How well do first-principles methods describe FeGa3 (P42/mnm)?

Lattice constant a
- calculated, r²SCAN0: 6.142 Å
- calculated, MS2: 6.177 Å
- calculated, LDA: 6.11 Å
- calculated, PBE0: 6.184 Å
- calculated, revPBE+D3: 6.197 Å
- calculated, BLYP: 6.37 Å
- calculated, r2SCAN: 6.185 Å
- calculated, optB88-vdW: 6.262 Å
- calculated, PBEsol: 6.179 Å
- calculated, r²SCAN+D4: 6.164 Å
- calculated, vdW-DF-cx: 6.198 Å
- calculated, PBE: 6.266 Å
- calculated, vdW-DF3-opt2: 6.227 Å
- calculated, HSE06: 6.189 Å
- experiment: 6.253 Å (1.5 K, neutron powder diffraction)

Lattice constant c
- calculated, RPBE: 6.638 Å
- calculated, PBEsol: 6.465 Å
- calculated, HSE06: 6.46 Å
- calculated, r²SCAN+D4: 6.46 Å
- calculated, PBE0: 6.455 Å
- calculated, r²SCAN-L: 6.544 Å
- calculated, LDA: 6.395 Å
- calculated, revPBE: 6.62 Å
- calculated, PBE: 6.573 Å
- calculated, r²SCAN+rVV10: 6.465 Å
- calculated, optB88-vdW: 6.587 Å
- calculated, r²SCANh: 6.461 Å
- calculated, r²SCAN+D3: 6.454 Å
- calculated, r2SCAN: 6.494 Å
- experiment: 6.58 Å (diffraction)

Formation energy
- calculated, PBE: -0.233 eV/atom
- calculated, r2SCAN: -0.103 eV/atom
- calculated, rVV10: -0.181 eV/atom
- calculated, PBE0: 0.032 eV/atom
- calculated, r²SCAN0: 0.176 eV/atom
- calculated, OFR2: -0.199 eV/atom
- calculated, the RPA on formation and cohesion (on r²SCAN's orbitals): -0.24 eV/atom
- calculated, PET-OMat-S (machine-learned potential): -0.231 eV/atom
- calculated, PBEsol: -0.28 eV/atom
- calculated, PET-OMat (a learned potential that was trained on PBE), at its own relaxed structure and not DFT's: -0.231 eV/atom
- calculated, LDA: -0.275 eV/atom
- calculated, HSE06: 0.053 eV/atom
- calculated, PET-OMat-S+D3(BJ) (machine-learned potential): -0.254 eV/atom
- calculated, vdW-DF2: -0.083 eV/atom
- experiment: -99.2 kJ/mol, or -0.257 eV/atom (formation enthalpy, powder, 298 K, direct synthesis calorimetry)

Highest zone-center phonon (calculated without LO-TO splitting)
- calculated, PBEsol: 345.5 cm⁻¹
- calculated, r2SCAN: 345.8 cm⁻¹
- calculated, MACE-MPA-0 (machine-learned potential): 320.8 cm⁻¹
- experiment: 332.5 cm⁻¹ (tetragonal, single crystal, 300 K, infrared reflectance)
- experiment: 331.8 cm⁻¹ (tetragonal, single crystal, 100 K, polarised micro-Raman)
- experiment: 332 cm⁻¹ (at 300 K, by infrared reflectance, on a single crystal)

Volume
- calculated, revTPSS: 15.32 Å³/atom
- calculated, r2SCAN: 15.53 Å³/atom
- calculated, PBEsol: 15.4 Å³/atom
- calculated, PBE: 16.12 Å³/atom
- calculated, MACE-MPA-0 (machine-learned potential): 15.83 Å³/atom
- calculated, rVV10: 16.52 Å³/atom
- calculated, r²SCAN-L: 15.84 Å³/atom
- calculated, PBE0: 15.43 Å³/atom
- calculated, vdW-DF3-opt2: 15.84 Å³/atom
- calculated, revPBE: 16.45 Å³/atom
- calculated, PET-OMAD-S+D3(BJ) (machine-learned potential): 14.9 Å³/atom
- calculated, AM05: 15.36 Å³/atom
- calculated, r²SCAN+rVV10: 15.37 Å³/atom
- calculated, LDA: 14.92 Å³/atom
- experiment: 16.12 Å³/atom (diffraction)

Lattice thermal conductivity at 300 K
- calculated, Boltzmann equation in the hybrid HSE06: 6.44 W/(m K)
- calculated, PET-OMAD-S (machine-learned potential): 4.161 W/(m K)
- calculated, PBEsol: 6.304 W/(m K)
- calculated, Boltzmann equation in r²SCAN: 6 W/(m K)
- calculated, r2SCAN: 5.9 W/(m K)
- calculated, Boltzmann equation in the hybrid HSE06, by the Boltzmann equation in HSE06: 6.48 W/(m K)
- experiment: 3.2 W/(m K) (thermal conductivity, 300 K, less the electrons' part, lattice part)

Debye temperature
- calculated, LDA: 433 K
- calculated, OFR2: 423 K
- calculated, PBEsol: 424 K
- calculated, PBE0: 450 K
- calculated, r2SCAN: 429 K
- calculated, r²SCAN0: 462 K
- calculated, MS2: 428 K
- calculated, HSE06: 446 K
- calculated, optB88-vdW: 397 K
- calculated, rev-vdW-DF2: 407 K
- calculated, HSE06+D3: 464 K
- calculated, PBE: 406 K
- calculated, revTPSS: 431 K
- calculated, HSEsol: 457 K
- experiment: 382 K (single crystal, calorimetric, T^3 term of heat capacity below 3 K)

Melting point
- calculated, PET-OMat, by thermodynamic integration, by a universal potential: 1119 K
- experiment: 824 °C, or 1097 K (CoGa3 type, incongruent (peritectic))
- experiment: 834 °C, or 1107 K (incongruent)